DFT results

DFT (r2SCAN) run on face-centered cubic Ti finished: D(E) averaged from about 0.2 eV below to about 0.2 eV above EF = 1.558 states/eV per atom, average band velocity magnitude at EF = 3.511 10⁵ m/s, ħω_p (directional average) = 5.646 eV, directionally averaged resistivity–mean free path product = 5.928 10⁻¹⁶ Ω m²; vs measured: Ti (P63/mmc): plasma energy = 2.52 eV (Drude fit by eye to infrared optical constants)
WC run on Hg2Pt (space group P4/mmm, No. 123) finished: D(E) averaged from about 0.2 eV below to about 0.2 eV above EF = 0.301 states/eV per atom, average band velocity magnitude at EF = 10.27 10⁵ m/s
DFT (LDA) run on MoCoCu2 (space group P4mm), on the lattice of TiCoCu2 finished: D(E) averaged from about 0.2 eV below to about 0.2 eV above EF = 1.125 states/eV per atom, average band velocity magnitude at EF = 1.709 10⁵ m/s, highest spin magnetic moment among all atomic sites = 0.000 μB
DFT-PBEsol run on CsCl-type CuPd, +1.2% biaxial strain in the (001) plane (remark: doubtful) finished: D(E) averaged from about 0.2 eV below to about 0.2 eV above EF = 0.725 states/eV per atom
DFT (LDA) run on hexagonal NiSb, at 10 GPa finished: D(E) averaged from about 0.2 eV below to about 0.2 eV above EF = 0.449 states/eV per atom
DFT-PBE run on NiAs-type BiNi finished: D(E) averaged from about 0.2 eV below to about 0.2 eV above EF = 0.666 states/eV per atom, average band velocity magnitude at EF = 5.867 10⁵ m/s
DFT-PBE run on L10 AuCu, at 6 GPa finished: D(E) averaged from about 0.2 eV below to about 0.2 eV above EF = 0.307 states/eV per atom, average band velocity magnitude at EF = 10.97 10⁵ m/s
AM05 run on AuInPd2 (space group P-3m1, No. 164) (remark: doubtful) finished: D(E) averaged from about 0.2 eV below to about 0.2 eV above EF = 0.430 states/eV per atom, average band velocity magnitude at EF = 6.462 10⁵ m/s
DFT (r2SCAN) run on Mo3Ag (space group Pm-3m) finished: D(E) averaged from about 0.2 eV below to about 0.2 eV above EF = 0.542 states/eV per atom, average band velocity magnitude at EF = 6.965 10⁵ m/s
DFT (LDA) run on Mo2Ta (space group I4/mmm, No. 139) finished: D(E) averaged from about 0.2 eV below to about 0.2 eV above EF = 0.432 states/eV per atom, average band velocity magnitude at EF = 7.860 10⁵ m/s
DFT-PBE run on orthorhombic PtSi (space group Pnma) finished: D(E) averaged from about 0.2 eV below to about 0.2 eV above EF = 0.230 states/eV per atom
DFT-PBEsol run on C2HfTi (space group P4/mmm, No. 123) finished: D(E) averaged from about 0.2 eV below to about 0.2 eV above EF = 0.151 states/eV per atom, average band velocity magnitude at EF = 5.286 10⁵ m/s, G_VRH = 186.7 GPa, polycrystalline Young's modulus (Hill) = 450.2 GPa, elastic stiffness coefficient c11 = 495.9 GPa, elastic stiffness coefficient c12 = 159.2 GPa
DFT (LDA) run on rock-salt AsSn (space group Fm-3m, No. 225) finished: D(E) averaged from about 0.2 eV below to about 0.2 eV above EF = 0.308 states/eV per atom, average band velocity magnitude at EF = 15.22 10⁵ m/s
BLYP run on CrB-type BV (space group Cmcm, No. 63) finished: D(E) averaged from about 0.2 eV below to about 0.2 eV above EF = 0.327 states/eV per atom, average band velocity magnitude at EF = 3.656 10⁵ m/s
DFT-PBEsol run on cubic antiperovskite CMgNi3, +2% biaxial strain in the (001) plane finished: D(E) averaged from about 0.2 eV below to about 0.2 eV above EF = 0.869 states/eV per atom, ħω_p (directional average) = 3.266 eV, ħω_p,ab = 3.275 eV, unscreened plasma frequency along c = 3.247 eV, directionally averaged resistivity–mean free path product = 11.44 10⁻¹⁶ Ω m², in-plane ρλ product = 11.29 10⁻¹⁶ Ω m²; vs measured: unstrained CMgNi3 (Pm-3m): plasma energy = 2.11 eV (polycrystal, 300 K, Drude-Lorentz fit to infrared conductivity)
DFT-PBEsol run on BC2Pd2 (space group I4/mmm, No. 139) finished: D(E) averaged from about 0.2 eV below to about 0.2 eV above EF = 0.381 states/eV per atom, ħω_p (directional average) = 4.847 eV, ħω_p,ab = 5.345 eV, unscreened plasma frequency along c = 3.655 eV, directionally averaged resistivity–mean free path product = 11.47 10⁻¹⁶ Ω m², in-plane ρλ product = 9.996 10⁻¹⁶ Ω m²